First-principles data

| compound | space group | system | measured | theory | remark | highest Γ-point phonon frequency [cm⁻¹] |
|---|---|---|---|---|---|---|
| BaCdTiSe4 | P4/nbm | on the lattice of BaZnTiSe4 | - | r2SCAN | without LO-TO splitting | 352 |
| TaPt | Amm2 | cell parameters taken from MoPt | - | PBEsol | without LO-TO splitting | 209 |
| Ag2InGaS4 | I-4 | - | - | r2SCAN | without LO-TO splitting | 343 |
| YIn2GaN4 | P-42m | - | - | PET-OMat-S (machine-learned potential) | without LO-TO splitting | 598 |
| InSiP | R3m | - | - | MACE-MPA-0 (machine-learned potential) | without LO-TO splitting | 414 |
| HfNbZn2 | Fm-3m | - | - | PBEsol | without LO-TO splitting | 195 |
| SO2 | P1 | at 2 GPa | SO2 (Aea2) at ambient pressure: highest zone-centre phonon 1322 cm⁻¹ (infrared absorption) | LDA | without LO-TO splitting | 1191 |
| Fe2Ni2Tl | R-3m | - | - | SevenNet-0 (machine-learned potential) | without LO-TO splitting | 213 |
| Mn2CoZn | P4mm | - | - | PET-OMat-S (machine-learned potential) | without LO-TO splitting | 249 |
| MgYPt4 | F-43m | cell parameters taken from MgYNi4 | - | HSEsol | without LO-TO splitting | 425 |
| NbTa2 | Fd-3m | - | - | PET-MAD-S 1.6 (machine-learned potential) | without LO-TO splitting | 285 |
| PbGe5Si2 | Pmm2 | - | - | GFN1-xTB (tight binding) | without LO-TO splitting | 315 |